[r2SCAN+D3(BJ)] BiTeCl (P6_3mc, no. 186), sheet, N = 3 layers: calculated minimum direct band gap = 0.599 eV [experiment: BiTeCl (P63mc): band gap = 0.77 eV (an absorption edge that doping may raise slightly, at 5 K, by infrared transmission, on thin flakes)]